Simulation summary

We ran PET-MAD-S 1.6 (machine-learned potential) on KRbSn<sub>2</sub>O<sub>3</sub> in R-3m, rhombohedral ((0001) biaxial strain, ε = +0.8%) and found that its E<sub>strain</sub> is 0.892 meV per atom and its half-trace of the in-plane stress tensor (compression negative) is 0.781 GPa.

When AlB2N3 in P3m1 is calculated with rVV10, the G<sub>VRH</sub> is 63.57 GPa, the Hill-averaged Young's modulus is 158.3 GPa, the single-crystal elastic constant C11 is 558.4 GPa, the single-crystal elastic constant C12 is 118.3 GPa, the single-crystal elastic constant C13 is 9.35 GPa and the single-crystal elastic constant C33 is 51.46 GPa.

We ran TPSS on Nb<sub>2</sub>W<sub>3</sub>C<sub>2</sub>N<sub>3</sub> in Pm, monoclinic ((010) biaxial strain, ε = +1%) and found that its calculated energy gap is 0.00 eV.

When Mg<sub>2</sub>ZnO<sub>3</sub> in P-3m1, trigonal is calculated with revPBE+D3(BJ), the directionally averaged hole effective mass (harmonic mean) is 1.093 m_e.

When Mg<sub>2</sub>Zn<sub>2</sub>S<sub>3</sub>Se in P3m1, trigonal ((0001) biaxial strain, ε = -1.6%) is calculated with SevenNet-l3i5+D3(BJ) (machine-learned potential), the atomic volume is 21.3 Å³/atom.

We ran r2SCAN meta-GGA on GaIn<sub>6</sub>P<sub>7</sub> in R3m, rhombohedral and found that its atomic volume is 25.0 Å³/atom.

We ran PET-OMAD-S (machine-learned potential) on In<sub>5</sub>GaAs<sub>6</sub> in P31m, trigonal (remark: without LO-TO splitting) and found that its highest-frequency Γ mode without LO–TO splitting is 237 cm⁻¹.

We ran PET-OMAD-S (machine-learned potential) on ZrSi<sub>7</sub>C<sub>8</sub> in P3m1, trigonal and found that its single-crystal elastic constant C11 is 394.2 GPa, its single-crystal elastic constant C12 is 119.7 GPa, its single-crystal elastic constant C13 is 67.83 GPa, its single-crystal elastic constant C33 is 466.1 GPa and its single-crystal elastic constant C44 is -1130 GPa.

When LaAlO3 in I4/mcm is calculated with PET-MAD-S 1.6 (machine-learned potential), the atomic volume is 10.8 Å³/atom. As measured, LaAlO3 (Pm-3m) has a volume of 11.11 Å³/atom (diffraction).

When Al<sub>4</sub>PAs<sub>2</sub>Sb in Cm, monoclinic is calculated with PET-MAD-S 1.6+D3(BJ) (machine-learned potential), the enthalpy of formation is -0.49 eV atom⁻¹.

We ran DFT (PBEsol) on InGaN<sub>2</sub> in P-4m2, tetragonal ((001) biaxial strain, ε = -0.5%) and found that its atomic volume is 13.3 Å³/atom.

When ScInN<sub>2</sub> in P-6m2, hexagonal is calculated with DFT (PBEsol), the D<sub>calc</sub> is 5.599 g/cc, the mean nearest-neighbour (NN) spacing is 2.148 Å, the lattice parameter a is 3.721 Å, the lattice parameter c is 4.644 Å and the mean distance between the indium site and the 5 closest atoms is 2.218 Å.